DFT results

At the DFT (PBEsol) level, a (010)-oriented surface of gallium aluminum arsenide (Ga2AlAs3) (space group Imm2, #44) (12.1 Å thick film) shows an electron affinity (EA) of 4.28 eV.
According to DFT (PBEsol), the (10-10) surface of TaMo3N4 (space group P-3m1) (7.4 Å film) has a density of electronic states g(E) within roughly 0.2 eV on either side of the Fermi level of 0.566 states/eV per atom.
In experiments on bulk AlN (P63mc), the band gap is 6.23 eV (300 K). At the HSEsol level, a (10-10)-oriented surface of 2H-aluminum nitride (5.4 Å thick film) shows a calculated Eg^dir of 3.789 eV.
At the MACE-MPA-0 (machine-learned potential) level, a (100)-oriented surface of lanthanum iron silicide (LaFeSi) (space group P4/nmm, #129) (8.1 Å thick film) shows a γ_surf of 1.16 J/m².
At the DFT (PBE) level, a (001)-oriented surface of MnP-type nickel germanide (11.5 Å thick film) (remark: doubtful: it includes the strain energy of another functional's geometry) shows a γ_surf of 1.39 J/m².
At the SevenNet-l3i5 (machine-learned potential) level, a neutral Ti-on-Si antisite (site 3 of 4) in HfTiSi4 (space group Amm2) (30-atom cell, from the pure elements) shows an E_form of 0.44 eV.
At the DFT (LDA) level, the point defect Bi_Ge (site 2 of 7) in SiGe (space group Cm, #8) (1 in every 21 substituted) (remark: doubtful: it includes the strain energy of another functional's geometry) shows an energy of substitution of 1.59 eV.
According to DFT (PBE), a (110)-oriented surface of Sn2S3Te (space group Imm2, #44) (10.9 Å thick film) has an electron affinity (EA) of 5.37 eV.
According to optB88-vdW, a sheet of Janus PtSSe (space group P3m1) (2 layers) has a cleaving energy of 0.54 J/m².
According to DFT (r2SCAN), the point defect Sb_Si (site 1 of 2) in TiSiC2 (space group P3m1, #156) (1 in every 8 substituted) has an a of 3.225 Å, a unit cell dimension c of 10.68 Å, an average distance from the dopant site to its 4 nearest neighbors of 2.105 Å and a volume change per atom of 2.656 %.
According to DFT (r2SCAN), a (100)-oriented surface of anhydrite (calcium sulfate) (space group Cmcm, #63) (3.5 Å thick film) has a γ_surf of 0.43 J/m².
As measured, LuN (Fm-3m) has a volume of 13.53 Å³/atom (diffraction). At the optB88-vdW level, LuN (lutetium nitride) (space group Fm-3m, #225) shows a cell volume per atom of 13.4 Å³ per atom.
At the PBE0@PBE level, a (100)-oriented surface of SrZnPF (space group P4/nmm, #129) (6.1 Å thick film) shows an electron affinity (EA) of 2.52 eV.
According to PBEsol+D3, a (11-20)-oriented surface of MgGeN2 (magnesium germanium nitride) (space group P3m1, #156) (6.4 Å thick film) has a γ_surf of 1.55 J/m².
According to DFT (PBEsol), the (110) surface of B2 FeRh (space group Pm-3m) (12.6 Å film) has a mean distance to the closest neighbouring atom of 2.537 Å, a z_max − z_min of the slab's atomic positions of 10.58 Å and a smallest interatomic separation of 2.476 Å.
At the DFT (PBEsol) level, the point defect Li_Ge (next to 2 Se and 1 Te) in a sheet of Ge4Se3Te (1 in every 16 substituted) (remark: doubtful: the k-mesh, or the interpolation on it, may be too coarse) shows an a of 7.936 Å, a unit-cell edge length b of 8.162 Å and a thickness between the outermost atoms of 3.172 Å.